DFT results

Q: What does revPBE give for Ni3Sn3Sb (Cm)?
A: The calculated E_gap is 0.0 eV.

Task: estimate the LDA result for Pt3SeS5 (#156) (-1.5% biaxial strain in the (0001) plane).
Answer: calculated E_gap 0.2 eV

Task: estimate the GFN1-xTB (tight binding) result for Si6CGe5 (P3m1) (+1.5% biaxial strain in the (0001) plane).
Answer: calculated E_gap 0.0 eV

Q: What does HSE06 give for SnGeSiO6 (#3)?
A: The calculated E_gap is 4.5 eV.

Q: What does PBE+D3(BJ) give for ordered W0.25Mo0.75SSe (#8) (+1.5% uniaxial strain along [001])?
A: The calculated E_gap is 0.7 eV.

Q: What does r²SCAN give for Pb3AgLa5 (#193) (+2.4% biaxial strain in the (10-10) plane, other dimensions held)?
A: The calculated E_gap is 0.0 eV.

Q: What does PBE give for SnIn4Ag3 (#6)?
A: The calculated E_gap is 0.0 eV.

Q: What does HSE06@PBE give for Sn2Ba3 (#96) (-1.5% uniaxial strain along [001]) (remark: doubtful: the k-points may have missed a band edge, or a crossing of bands)?
A: The calculated E_gap is 0.9 eV.

Task: estimate the HSE06@PBE result for calcite (calcium carbonate).
Answer: calculated E_gap 7.2 eV

Task: estimate the PBE result for GaScYN3 (#44) (+1.5% biaxial strain in the (001) plane).
Answer: calculated E_gap 1.0 eV

Task: estimate the PBEsol result for SnCdCu2O4 (#12) (remark: doubtful: the gap is so narrow that the bands may be crossed or inverted).
Answer: calculated E_gap 0.1 eV

Q: What does PBE give for ordered In0.5Al0.5Sb0.5As0.5 (#25) (on the lattice of InGaSbAs) (remark: doubtful: the gap is so narrow that the bands may be crossed or inverted)?
A: The calculated E_gap is 0.0 eV.

Task: estimate the GFN1-xTB (tight binding) result for SnSi4Ge5 (I-4m2).
Answer: calculated E_gap 0.3 eV

Task: estimate the HSE06@PBE result for AsN (arsenic nitride) (#36).
Answer: calculated E_gap 2.1 eV

Q: What does HSE06@PBE give for Zn4WO7 (F-43m) (+2% biaxial strain in the (111) plane, other dimensions held)?
A: The calculated E_gap is 4.5 eV.

Task: estimate the HSE06 result for GeSi2 (#12) (+3% biaxial strain in the (001) plane, other dimensions held).
Answer: calculated E_gap 0.9 eV

Q: What does r²SCAN give for a two-dimensional crystal of Zn2CuI6?
A: The calculated E_gap is 0.1 eV.

Experiment gives unstrained SnS0.25Se0.75 (alloy, Pnma) a band gap of 0.99 eV (77 K).
Q: What does LDA give for ordered SnS0.25Se0.75 (#123) (on the lattice of Ge4SSe3)?
A: The calculated E_gap is 0.0 eV.

Task: estimate the PBE0@PBE result for ZnBeS2 (#122).
Answer: calculated E_gap 4.9 eV

When unstrained HfO2 (amorphous) is measured, the band gap is 5.7 eV (electron energy loss spectroscopy).
Task: estimate the r²SCAN result for HfO2 (hafnium dioxide) (#137) (+4.5% biaxial strain in the (001) plane, other dimensions held).
Answer: calculated E_gap 4.1 eV

In the lab, CuScO2 (phase not stated) at ambient pressure shows an optical gap of 3.3 eV.
Task: estimate the HSE06 result for hexagonal delafossite CuScO2 (at 3 GPa).
Answer: calculated E_gap 3.8 eV

Task: estimate the AM05 result for InAc3 (#194).
Answer: calculated E_gap 0.0 eV

Measurements on unstrained CaSb2O6 (layered structure, P-31m) find a band gap of 3.6 eV.
Task: estimate the PBEsol+D3(BJ) result for PbSb2O6-type calcium metaantimonate (+1.5% uniaxial strain along [1-100]).
Answer: calculated E_gap 2.6 eV

Task: estimate the rSCAN result for ZrFe2BaO6 (#123).
Answer: calculated E_gap 0.0 eV

Q: What does r²SCAN give for GeSnN2 (R-3m) (at 5 GPa)?
A: The calculated E_gap is 0.0 eV.

Measurements on Ta2O5 (phase not stated) find a band gap of 4.1 eV (approximate value).
Task: estimate the HSE06@PBE result for Ta2O5 (tantalum(V) oxide) (#65).
Answer: calculated E_gap 4.0 eV

Task: estimate the HSE06@PBE result for Ag2TeO3 (silver tellurite) (#12).
Answer: calculated E_gap 2.4 eV

Experiment gives GaInO3 (β-Ga2O3 type, C2/m) a band gap of 3.3 eV (approximate).
Q: What does GLLB-SC give for GaInO3 (#161)?
A: The calculated E_gap is 3.7 eV.

In experiments on unstrained MgSiN2 (Pna21), the band gap is 5.6 eV (X-ray emission and absorption).
Task: estimate the HSE06@PBE result for β-NaFeO2-type magnesium silicon nitride (+1% biaxial strain in the (010) plane).
Answer: calculated E_gap 5.2 eV

Q: What does revPBE give for Mg4HfSiO8 (C2/m) (-2% uniaxial strain along [010])?
A: The calculated E_gap is 3.2 eV.

Measurements on unstrained RuP2 (Pnnm) find an optical gap of 0.8 eV (300 K, direct).
Task: estimate the r²SCAN result for marcasite-type ruthenium diphosphide (#58) (-3% biaxial strain in the (100) plane).
Answer: calculated E_gap 0.3 eV

Task: estimate the B3LYP result for O3-sodium cobalt oxide (at 20 GPa) (remark: doubtful: the step to a band edge, which was taken from another method's bands, may not hold here).
Answer: calculated E_gap 4.3 eV